PBEsol run on β-PdCu, +2% uniaxial strain along [110], other dimensions held finished: average nearest-neighbor distance ⟨d_NN⟩ = 2.565 Å, minimum distance from Cu to its nearest neighbors = 2.565 Å, first-shell Cu bond distance (max.) = 2.600 Å
PET-OMAD-S (machine-learned potential) run on tetragonal CdSc2Se4 (I-4, No. 82) finished: Voigt–Reuss–Hill shear modulus = 7.77 GPa, polycrystalline Young's modulus (Hill) = 20.89 GPa, elastic stiffness coefficient c11 = 28.37 GPa, elastic stiffness coefficient c12 = 17.93 GPa, elastic stiffness coefficient c13 = 19.49 GPa, elastic stiffness coefficient c33 = 30.10 GPa
HSE06 run on zinc-blende HgS finished: calculated band gap = 0.5 eV [measured: HgS (F-43m): optical gap 0.54 eV (film, absorption edge from transmission and reflection)]
PBEsol run on cubic ZnO (F-43m, No. 216), +1% uniaxial strain along [001] finished: bulk modulus B = 146 GPa [measured: unstrained ZnO (zincite, P63mc): bulk modulus 138.9 GPa (polycrystal, 298 K, isothermal, 99% dense, ultrasonic interferometry)]
r2SCAN run on AgAuSn2 (P-3m1) finished: bulk modulus B = 72 GPa
LDA run on cubic MoAu3 (Fm-3m, No. 225) (remark: not the ground state; doubtful) finished: density of states within about 0.4 eV of the Fermi energy = 0.993 states/eV per atom, spin polarisation in the vicinity of the Fermi level = 14.52 %
LDA run on tetragonal NiSi3P4 (I-42m, No. 121), -1.5% biaxial strain in the (001) plane finished: volume = 17 Å3/atom [measured: unstrained NiSi3P4 (I-42m): volume 17.22 Å³/atom (diffraction)]
r2SCAN run on 2H-AlN, +2% biaxial strain in the (0001) plane finished: CBM effective mass = 0.30 m₀
PBEsol on HSE06 bands+SOC run on GaAl3N4 (I-42m), -3% biaxial strain in the (100) plane finished: direction-averaged μ_e at 300 K = 471.7 cm² V⁻¹ s⁻¹, average electron mobility in the strained plane at 300 K = 445.9 cm² V⁻¹ s⁻¹, out-of-plane electron mobility at 300 K under in-plane strain = 523.2 cm² V⁻¹ s⁻¹, orientation-averaged mobility of holes at 300 K = 45.12 cm² V⁻¹ s⁻¹, hole mobility at 300 K averaged over directions in the strained plane = 51.99 cm² V⁻¹ s⁻¹, μ_h (300 K, perpendicular to the strained plane) = 31.39 cm² V⁻¹ s⁻¹ [measured: Al0.75Ga0.25N (alloy, P63mc): electron mobility 23.3 cm²/(V s) (film, 8.1e+18 carriers per cm³, n-type, Si-doped)]
B3LYP run on tetragonal ordered Sc0.5Al0.5N (P4/mmm, No. 123), +2.4% uniaxial strain along [110] finished: calculated band gap = 2.3 eV
PET-OMat-S (machine-learned potential) run on IrPtSi2 (P4/mmm) finished: volume = 14 Å3/atom
PBE run on 3C-SiC finished: volume = 10 Å3/atom [measured: volume 10.35 Å³/atom (diffraction)]
PBE run on B1 LiH finished: bulk modulus B = 36 GPa [measured: bulk modulus 36 GPa (NaCl)]
r²SCAN0 run on wurtzite CuCl finished: calculated minimum vertical band gap = 3.447 eV [measured: CuCl (F-43m): band gap 3.4 eV (direct)]
PBEsol run on δ-WC, -1.2% uniaxial strain along [0001] finished: bulk resistivity × MFP, basal plane = 21.03 10⁻¹⁶ Ω m², ρλ figure of merit for c-axis transport = 29.53 10⁻¹⁶ Ω m², energy difference ΔE with respect to the unstrained lattice = 4.362 meV per atom, uniaxial stress σ (positive in tension) = -11.46 GPa
GFN1-xTB (tight binding) run on rhombohedral ordered In0.5Ga0.5N (R3m, No. 160), -1.5% uniaxial strain along [0001] finished: volume = 15 Å3/atom